| Formula | Symmetry | Case | measured | Theory | Remark | Result |
|---|---|---|---|---|---|---|
| ZrSn2CuN | P4/mmm | - | - | r2SCAN | doubtful | electronic density of states near the Fermi level (within about 0.2 eV) 0.423 states/eV per atom |
| Ca3CdF4Cl4 | Pm | - | - | rVV10 | - | G_VRH 13.28 GPa; E_VRH 34.27 GPa; highest Γ-point phonon frequency of the simulation cell 356.7 1/cm; formation energy referenced to the R-3m phases of CdFCl and CaFCl -4.902 meV atom⁻¹; VRH Poisson's ratio 0.290 |
| fct CoPt | - | - | net moment 1.2 μB/atom | r²SCAN+SOC | - | magnetic moment 1.21 μ_B/atom |
| tetragonal MgCu2SnTe4 | I-4 | - | - | r2SCAN | without LO-TO splitting | highest phonon wavenumber at q = 0 (without LO–TO splitting) 256 1/cm |
| tetragonal Al2SiTe | I-42d | - | - | PET-OMAD-S (machine-learned potential) | without LO-TO splitting | highest phonon wavenumber at q = 0 (without LO–TO splitting) 469 1/cm |
| Na3SrCa2AsSb2 | Amm2 | - | - | r2SCAN | - | electron band mass 0.28 m_0 |
| hexagonal KLiS | P-6m2 | - | - | QSGW | - | computed band gap 5.10 eV |
| Ga3BN2P2 | P-4m2 | - | - | PBEsol | - | computed Eg^dir 0.203 eV |
| Al3P2As | I-4m2 | +3% biaxial strain in the (001) plane | - | DD-RSH-CAM | - | computed Eg^dir 2.453 eV |
| tetragonal HfTaV2Ge2 | P4mm | - | - | HSE06 | - | electronic density of states near the Fermi level (within about 0.4 eV) 0.325 states/eV per atom |
| orthorhombic Ta4ZrNbW2Co4 | Amm2 | (001) plane strained biaxially by +0.75% | - | PET-OMAD-S (machine-learned potential) | - | minimum optical phonon frequency ω_min at the Γ point (imaginary modes negative) 82.76 1/cm |
| hexagonal Sc2CuAl3 | P-6m2 | - | - | SG4 | - | E_f -0.43 eV atom⁻¹ |
| Sr2Mg2Zn2Si3Ge | C2 | on the lattice of Sr2Mg2Au2Si3Ge | - | HSE03 | - | electronic density of states near the Fermi level (within about 0.2 eV) 0.209 states/eV per atom |
| tetragonal AgCu8 | I4/mmm | (001) plane strained biaxially by +2.4% | - | PBEsol | - | average volume per atom 12.0 Å3/atom |
| rhombohedral SrPd2In | R-3m | - | - | r2SCAN | - | resistivity–mean free path product in the basal plane 9.421 10⁻¹⁶ Ω m²; ρλ figure of merit for c-axis transport 23.99 10⁻¹⁶ Ω m² |
| SnBi2Te4 | R-3m | - | a = 4.404, c = 41.623 Å (powder X-ray diffraction at room temperature), density 7.49 g/cm³ (trigonal, calculated from lattice parameters) | r²SCAN+rVV10 | - | cell parameter a 4.414 Å; cell parameter along the c axis 42.48 Å; volumetric mass density 7.278 g cm⁻³; ⟨dNN⟩ 3.099 Å |
| rhombohedral Sr2BiSbO6 | R-3 | - | - | BLYP | - | electron band mass 0.48 m_0 |
| monoclinic Y2Se3 | C2/m | - | - | r²SCAN+D3(BJ) | doubtful: it includes the strain energy of another functional's geometry | E_f -2.22 eV atom⁻¹ |
| tetragonal SrLa2S2F4 | I4/mmm | (001) plane strained biaxially by -0.5% | - | evGW@r²SCAN | - | computed band gap 4.33 eV |
| trigonal Al3N2P | P3m1 | - | - | rev-vdW-DF2 | - | computed band gap 0.00 eV |
| tetragonal Mg3ZnIn2 | P4/mmm | - | - | PET-OMat-S (machine-learned potential) | doubtful: it relaxed to a cell whose proportions differ from the given one's by over 8% | incompressibility 41 GPa |
| hexagonal Zr3Ti3Zn2Si | P-62m | - | - | PET-OMAD-S (machine-learned potential) | - | c44 48.78 GPa; VRH Poisson's ratio 0.359; polycrystalline P-wave velocity 4.934 km s⁻¹; speed of sound (shear waves, polycrystal) 2.314 km s⁻¹; Debye temperature from elastic constants 298.1 K |
| tetragonal TiMo2Ru3 | P4/mmm | - | - | PET-OMAD-S (machine-learned potential) | - | G_VRH 98.73 GPa; E_VRH 263.1 GPa; c11 440.0 GPa; c12 122.4 GPa; c13 218.4 GPa; c33 358.8 GPa |
| Y2LuCrO | P4/mmm | at 15 GPa | - | r²SCAN+rVV10 | - | electronic density of states near the Fermi level (within about 0.2 eV) 0.738 states/eV per atom; spin polarization near the Fermi level 0.97 %; maximum local spin moment 3.965 Bohr magnetons |
| tetragonal MgWPt2 | P4/mmm | - | - | r²SCAN+SOC | - | electronic density of states near the Fermi level (within about 0.2 eV) 0.489 states/eV per atom |
| rhombohedral Ti2Pt2GePb | R3m | - | - | PBEsol | - | c13 105.8 GPa; c33 230.7 GPa; c44 51.27 GPa; VRH Poisson's ratio 0.336; polycrystalline P-wave velocity 4.439 km s⁻¹; speed of sound (shear waves, polycrystal) 2.208 km s⁻¹ |
| rhombohedral Y2B | R-3m | same cell size and shape as Y2C | - | HSE06 | - | electronic density of states near the Fermi level (within about 0.2 eV) 1.179 states/eV per atom; mean Fermi velocity ⟨vF⟩ 2.440 10⁵ m/s |
| cubic NiPd2Zn | Fm-3m | - | - | PET-OMat-S (machine-learned potential) | - | minimum optical phonon frequency ω_min at the Γ point (imaginary modes negative) 143.2 1/cm |
| Sr2Bi2O7 | Imma | -0.5% biaxial strain in the (010) plane | - | HSE06 | - | computed band gap 1.80 eV |
| tetragonal Ti2SiC | P4/mmm | uniaxial strain ε = -0.5% along [100] | - | SevenNet-l3i5 (machine-learned potential) | without LO-TO splitting | highest phonon wavenumber at q = 0 (without LO–TO splitting) 527 1/cm |
| monoclinic ReMo2S5Te | Cm | - | - | revTPSS | doubtful: it includes the strain energy of another functional's geometry | formation energy referenced to the Cm phases of Mo3S5Te and Re3S5Te 9.673 meV atom⁻¹ |
| KNa2CuO2 | I4mm | - | - | HSE06 | - | computed Eg^dir 3.724 eV |